According to PET-OMat-S (machine-learned potential), elpasolite Rb₂KCrF₆ has a volume of 18.2 Å³ per atom. In experiments on it, the volume is 17.14 Å³/atom (diffraction).
According to SevenNet-0 (machine-learned potential), rhombohedral SbGa₃P₄ [R3m] has a volume of 22.6 Å³ per atom.